crystal & symmetry & system & experimental value & theory & remark & result \\
\hline
orthorhombic HfGeSi$_{2}$O$_{8}$ & Imm2 & ε$_{biax}$ = -2% in the (001) plane & - & HSE06@PBE & - & computed direct gap E$_{g}$,dir 4.693 eV \\
Al$_{2}$SeS & - & two-dimensional (2D) nanosheet, ε$_{biax}$ = -2% in plane & - & PBE & without LO-TO splitting & ω$_{max}$(Γ) 477 1/cm \\
tin disulfide & - & two-dimensional (2D) nanosheet, ε$_{biax}$ = +0.75% in plane & - & HSE06@PBE & - & computed band gap 2.44 eV \\
ReO3-type tungsten trioxide & - & (001)-plane biaxial strain: +2.4%, cell clamped out of plane & - & PET-OMat-S (machine-learned potential) & without LO-TO splitting & ω$_{max}$(Γ) 588 1/cm \\
monoclinic InAlO$_{3}$ & Cm & ε$_{biax}$ = -1% in the (001) plane & - & MACE-MPA-0 (machine-learned potential) & - & energy relative to the unstrained structure 0.912 meV/atom; ⟨σ$_{∥}$⟩ (tension positive) -1.016 GPa \\
tetragonal Pb$_{2}$ZrHfO$_{6}$ & P4/mmm & - & - & r2SCAN & doubtful & m$_{h}$* (harmonic average over directions) 1.615 m_e \\
AgCo2Ni & P4mm & - & - & PET-OMat-S (machine-learned potential) & - & bulk modulus 148 GPa \\
BaAl2SnO6 & P4/mmm & at 16 GPa & - & PBEsol & doubtful & density of states N(E) averaged over approximately E$_{F}$ ± 0.2 eV 0.088 states/eV per atom \\
AlO & F-43m & - & - & r2SCAN+rVV10 & - & density of states N(E) averaged over approximately E$_{F}$ ± 0.4 eV 0.353 states/eV per atom \\
tetragonal BaPbTi$_{2}$O$_{6}$ & P4/mmm & ε$_{biax}$ = -2.25% in the (001) plane & - & PBEsol & - & unit-cell parameter a 3.862 Å; cell parameter along the c axis 8.033 Å; crystal density 7.431 g/cm^3; average nearest-neighbor distance ⟨d$_{NN}$⟩ 2.107 Å; distance from titanium to the closest atom in its first coordination shell 1.931 Å; maximum distance from Ti to its first-shell neighbors 2.036 Å \\
monoclinic Zr$_{2}$Ni$_{2}$GeSi$_{3}$ & Pm & lattice parameters set to Ti$_{2}$Ni$_{2}$GeSi$_{3}$ values & - & r2SCAN & - & density of states N(E) averaged over approximately E$_{F}$ ± 0.2 eV 0.512 states/eV per atom \\
SiO2 & P6222 & - & SiO2 (phase not stated): electronic permittivity 2.3 (square of refractive index) & PBE & - & lowest optical phonon frequency at Γ (imaginary shown as negative) -56.72 1/cm; mean electronic dielectric constant ε$_{∞}$ 2.354 \\
tetragonal SnSiO$_{4}$ & I-4m2 & - & - & GW (G0W0 from PBE) & - & computed direct gap E$_{g}$,dir 4.805 eV \\
tetragonal InGaB$_{2}$N$_{4}$ & P-42m & - & - & PBE & - & conduction-band effective mass 0.26 m_e \\
monoclinic Sn$_{2}$C$_{3}$Si$_{3}$ & Pm & - & - & r2SCAN & - & average distance from the C site to its 4 nearest neighbors 1.988 Å \\
monoclinic InGa$_{2}$Al$_{3}$P$_{6}$ & Cm & - & - & PBEsol & doubtful & conduction-band effective mass 0.34 m_e \\
cubic europium sulfide & Fm-3m & - & a = 5.96 Å (NaCl type), density 5.75 g/cm³ (cubic) & PBEsol & - & unit-cell parameter a 5.713 Å; crystal density 6.554 g/cm^3; average nearest-neighbor distance ⟨d$_{NN}$⟩ 2.857 Å \\
orthorhombic Al$_{4}$PAs$_{3}$ & Pmm2 & ε$_{biax}$ = +3% in the (001) plane & - & CHGNet 0.3.0 (machine-learned potential) & - & energy relative to the unstrained structure 4.122 meV/atom; ⟨σ$_{∥}$⟩ (tension positive) 0.993 GPa \\
orthorhombic dinickel germanide & - & ε$_{biax}$ = -3% in the (100) plane & - & PBE & - & density of states N(E) averaged over approximately E$_{F}$ ± 0.4 eV 0.431 states/eV per atom; energy relative to the unstrained structure 15.97 meV/atom; ⟨σ$_{∥}$⟩ (tension positive) -5.960 GPa \\
TaCoAl & Cmmm & - & - & MACE-MPA-0 (machine-learned potential) & - & mean atomic volume 14.3 Å³/atom \\
tetragonal RuAl$_{2}$ & I4/mmm & - & - & MACE-MPA-0 (machine-learned potential) & - & lowest optical phonon frequency at Γ (imaginary shown as negative) 228.5 1/cm \\
silver & - & under 2 GPa & Ag (Fm-3m) at ambient pressure: a = 4.08 Å (photographic X-ray diffraction), density 10.5 g/cm³ (pure) & PBEsol & - & unit-cell parameter a 4.031 Å; crystal density 10.94 g/cm^3; average nearest-neighbor distance ⟨d$_{NN}$⟩ 2.850 Å; distance from silver to the closest atom in its first coordination shell 2.850 Å; maximum distance from Ag to its first-shell neighbors 2.850 Å; volume change -1.592 % \\
tetragonal NiPb$_{3}$P$_{4}$ & I-42m & - & - & MACE-MPA-0 (machine-learned potential) & - & bulk modulus 51 GPa \\
tetragonal Ti$_{4}$Co$_{5}$Ni & P4/mmm & - & - & PET-OMat-S (machine-learned potential) & - & mean atomic volume 12.7 Å³/atom \\
tetragonal Pb$_{5}$S$_{2}$Se$_{2}$Te & I-4m2 & under 1 GPa & - & PBE & - & mean atomic volume 34.2 Å³/atom \\
monoclinic InCu$_{7}$O$_{4}$ & P2/m & - & - & CHGNet 0.3.0 (machine-learned potential) & - & mean atomic volume 13.7 Å³/atom \\
trigonal Ta$_{2}$CrC$_{3}$ & P-3m1 & - & - & PBEsol & - & net magnetic moment μ 0.29 μB/atom \\
gamma-gallium selenide & R3m & ε$_{biax}$ = +1% in the (0001) plane & unstrained GaSe (P63/mmc): volume 24.13 Å³/atom (diffraction) & PBE+D3(BJ) & - & mean atomic volume 24.9 Å³/atom \\
orthorhombic Cd$_{4}$SeTe$_{3}$ & Pmm2 & - & - & Stillinger-Weber (force field) & - & mean atomic volume 32.3 Å³/atom \\
WSiC2 & P3m1 & - & - & PET-MAD-S 1.6 (machine-learned potential) & - & elastic constant C$_{44}$ 43.19 GPa; Poisson's ratio (Voigt–Reuss–Hill average) 0.346; isotropic aggregate V$_{P}$ 6.360 km/s; transverse elastic wave velocity in the polycrystal 3.087 km/s; Θ$_{D}$ (elastic) 458.7 K \\
trigonal Ge$_{3}$C & P3m1 & ε$_{biax}$ = -1.6% in the (0001) plane & - & LDA & - & density of states N(E) averaged over approximately E$_{F}$ ± 0.2 eV 0.227 states/eV per atom \\
galena (PbS) & Fm-3m & -0.75% uniaxial strain along [001] & unstrained PbS (Fm-3m): highest zone-centre phonon 65 cm⁻¹ (at 300 K) & LDA & without LO-TO splitting & ω$_{max}$(Γ) 98 1/cm \\